DFT results

Hf$_{3}$TiS$_{8}$ [P2, #3] by HISS -> theoretical width of the largest electronic gap close to E$_{F}$ 1.705 eV, theoretical energy separation between the highest filled and lowest empty states 1.705 eV
GeSi$_{2}$ [P2/m, #10] by HSE12 -> theoretical width of the largest electronic gap close to E$_{F}$ 1.281 eV, theoretical energy separation between the highest filled and lowest empty states 1.281 eV
Mg$_{3}$Zn$_{5}$S$_{7}$Se [P3m1, #156], neutral Mg antisite on the Zn site (site 1 of 5), 48-atom supercell by vdW-DF2 -> theoretical width of the largest electronic gap close to E$_{F}$ 1.711 eV, theoretical energy separation between the highest filled and lowest empty states 1.711 eV
Nb3TeCl7, neutral Cl vacancy (site 3 of 3) in a sheet, 33-atom cell by HSE06 -> theoretical width of the largest electronic gap close to E$_{F}$ 1.104 eV, theoretical energy separation between the highest filled and lowest empty states 1.104 eV, net spin magnetisation per cell 1 Bohr magnetons, largest local spin magnetic moment μ$_{spin}$ 0.231 Bohr magnetons
Zn$_{6}$S$_{5}$Se [P1, #1], neutral native S interstitial, 36-atom supercell by HSE06 -> theoretical width of the largest electronic gap close to E$_{F}$ 2.512 eV, theoretical energy separation between the highest filled and lowest empty states 2.512 eV
InGa3TeSe3 [P1] by DD-r²SCANH -> theoretical width of the largest electronic gap close to E$_{F}$ 1.609 eV, theoretical energy separation between the highest filled and lowest empty states 1.609 eV
Hg$_{2}$Zn$_{2}$S$_{3}$Se [Pm, #6], S-site As (site 2 of 3), 1 of 12 replaced by HSE06 -> theoretical width of the largest electronic gap close to E$_{F}$ 0.974 eV, theoretical energy separation between the highest filled and lowest empty states 0.000 eV
Al3B3P4As2 [P3m1] by LDA -> theoretical width of the largest electronic gap close to E$_{F}$ 0.298 eV, theoretical energy separation between the highest filled and lowest empty states 0.298 eV
BaSb$_{2}$B$_{2}$O$_{7}$ [R32, #155], B-site Zn, 1 of 6 replaced by HSE06 (remark: doubtful: the cell isn't fully relaxed) -> theoretical width of the largest electronic gap close to E$_{F}$ 3.068 eV, theoretical energy separation between the highest filled and lowest empty states 0.000 eV
cubic ZnS by vdW-DF -> theoretical width of the largest electronic gap close to E$_{F}$ 2.571 eV, theoretical energy separation between the highest filled and lowest empty states 2.571 eV [observed: band gap 3.66 eV (zincblende, 300 K)]
CaV$_{2}$O$_{6}$ [C2/m, #12] by PBEsol+U -> theoretical width of the largest electronic gap close to E$_{F}$ 3.075 eV, theoretical energy separation between the highest filled and lowest empty states 3.075 eV
ScSb$_{3}$Se$_{3}$Te$_{3}$ [Cm, #8], Sb-site Pb (site 2 of 3), 1 of 9 replaced by DD-RSH-CAM -> theoretical width of the largest electronic gap close to E$_{F}$ 0.458 eV, theoretical energy separation between the highest filled and lowest empty states 0.000 eV
Rb$_{2}$Sb$_{2}$Al$_{2}$O$_{7}$ [P$\bar{3}$m1, #164], O-site Cl (5-fold site), 1 of 14 replaced by PBEsol+SOC -> theoretical width of the largest electronic gap close to E$_{F}$ 1.972 eV, theoretical energy separation between the highest filled and lowest empty states 0.478 eV
CdZn$_{3}$Sn$_{2}$O$_{8}$ [R$\bar{3}$m, #166], neutral Cd antisite on the Zn site, 28-atom supercell by HSE06 -> theoretical width of the largest electronic gap close to E$_{F}$ 2.027 eV, theoretical energy separation between the highest filled and lowest empty states 2.027 eV
KMgAgSe$_{2}$ [Cmme, #67], neutral K antisite on the Ag site, 30-atom supercell by rSCAN -> theoretical width of the largest electronic gap close to E$_{F}$ 2.197 eV, theoretical energy separation between the highest filled and lowest empty states 2.197 eV
Cd$_{7}$S$_{6}$Se [P1, #1], Cd-site In (site 4 of 7), 1 of 14 replaced by HSE06 -> theoretical width of the largest electronic gap close to E$_{F}$ 1.640 eV, theoretical energy separation between the highest filled and lowest empty states 0.000 eV
CsK$_{2}$Br$_{3}$ [P$\bar{3}$m1, #164], neutral Br-site vacancy (next to 3 Cs and 3 K), 24-atom supercell by GW (G₀W₀@r²SCAN) -> theoretical width of the largest electronic gap close to E$_{F}$ 4.402 eV, theoretical energy separation between the highest filled and lowest empty states 1.663 eV
Sr$_{3}$GeSe$_{4}$ [Pmn2$_{1}$, #31], neutral Sr-site vacancy (site 2 of 2), 32-atom supercell by HSE06 -> theoretical width of the largest electronic gap close to E$_{F}$ 1.372 eV, theoretical energy separation between the highest filled and lowest empty states 1.372 eV
ZnCrAlS$_{4}$ [Imma, #74], neutral Cr antisite on the Al site, 28-atom supercell by HISS -> theoretical width of the largest electronic gap close to E$_{F}$ 2.608 eV, theoretical energy separation between the highest filled and lowest empty states 2.608 eV, net spin magnetisation per cell 15 Bohr magnetons, largest local spin magnetic moment μ$_{spin}$ 2.994 Bohr magnetons
Hf$_{3}$SnO$_{8}$ [C2/m, #12] by HSE12 -> theoretical width of the largest electronic gap close to E$_{F}$ 5.027 eV, theoretical energy separation between the highest filled and lowest empty states 5.027 eV
Rb$_{4}$Au$_{2}$O [C2/m, #12], neutral Rb-site vacancy (16-fold site), 35-atom supercell by PBEsol -> theoretical width of the largest electronic gap close to E$_{F}$ 0.556 eV, theoretical energy separation between the highest filled and lowest empty states 0.063 eV
Al$_{2}$PAs [P3m1, #156], neutral As-site vacancy (site 4 of 4), 64-atom supercell by HSE06 (remark: doubtful) -> theoretical width of the largest electronic gap close to E$_{F}$ 0.794 eV, net spin magnetisation per cell 0.500 Bohr magnetons, largest local spin magnetic moment μ$_{spin}$ 0.041 Bohr magnetons
MnNiCl$_{6}$ [P$\bar{3}$1m, #162] by HSE06 -> theoretical width of the largest electronic gap close to E$_{F}$ 1.876 eV, theoretical energy separation between the highest filled and lowest empty states 1.876 eV, largest local spin magnetic moment μ$_{spin}$ 3.268 Bohr magnetons
LuAgTe$_{2}$ [P$\bar{3}$m1, #164] by r²SCAN+D3(BJ)-ATM -> theoretical width of the largest electronic gap close to E$_{F}$ 0.939 eV, theoretical energy separation between the highest filled and lowest empty states 0.939 eV
scheelite-type RbReO$_{4}$, Re-site W, 1 of 8 replaced by GW (G₀W₀@r²SCAN) -> theoretical width of the largest electronic gap close to E$_{F}$ 4.587 eV, theoretical energy separation between the highest filled and lowest empty states 2.285 eV
MgS$_{2}$O$_{7}$ [P$\bar{1}$, #2], Mg-site Au (site 1 of 2), 1 of 4 replaced by HSE06 -> theoretical width of the largest electronic gap close to E$_{F}$ 3.110 eV, theoretical energy separation between the highest filled and lowest empty states 2.737 eV, net spin magnetisation per cell 1 Bohr magnetons, largest local spin magnetic moment μ$_{spin}$ 0.655 Bohr magnetons
Zn$_{2}$STe [Cm, #8], neutral Zn-site vacancy (site 5 of 6), 36-atom supercell by HSE06 -> theoretical width of the largest electronic gap close to E$_{F}$ 1.195 eV, theoretical energy separation between the highest filled and lowest empty states 0.000 eV [observed: undoped ZnS0.5Te0.5 (alloy): band gap 2.36 eV]
LiCa$_{2}$ReO$_{6}$ [C2/m, #12], neutral Re antisite on the Li site, 40-atom supercell by PBE0-1/3 -> theoretical width of the largest electronic gap close to E$_{F}$ 2.460 eV, theoretical energy separation between the highest filled and lowest empty states 0.706 eV
Pb$_{6}$S$_{2}$Se$_{3}$Te [P$\bar{1}$, #2], neutral Se-site vacancy (site 2 of 2), 36-atom supercell by HSE12 -> theoretical width of the largest electronic gap close to E$_{F}$ 0.753 eV, theoretical energy separation between the highest filled and lowest empty states 0.753 eV
BaAgSeF [P4/nmm, #129], Ba-site Sr, 1 of 8 replaced by HSE06 -> theoretical width of the largest electronic gap close to E$_{F}$ 2.203 eV, theoretical energy separation between the highest filled and lowest empty states 2.203 eV
Ca$_{3}$RuO$_{6}$ [R$\bar{3}$, #148], O-site N (site 2 of 2), 1 of 24 replaced by HSE06 (remark: doubtful) -> theoretical width of the largest electronic gap close to E$_{F}$ 1.014 eV
Sn$_{3}$PO$_{4}$F$_{3}$ [P1, #1], O-site H (1-fold site), 1 of 12 replaced by HSE12 -> theoretical width of the largest electronic gap close to E$_{F}$ 2.806 eV, theoretical energy separation between the highest filled and lowest empty states 1.254 eV, net spin magnetisation per cell 1 Bohr magnetons, largest local spin magnetic moment μ$_{spin}$ 0.055 Bohr magnetons [observed: undoped Sn3PO4F3 (R3): band gap 4.31 eV (powder, 295 K, diffuse reflectance)]